DFT results

ordered MoS1.5Se0.5 (Cm) by HSE06@PBE -> computed band gap 1.35 eV [experiment: MoS1.5Se0.5 (alloy, P63/mmc): optical gap 1.79 eV (1 layer, photoluminescence)]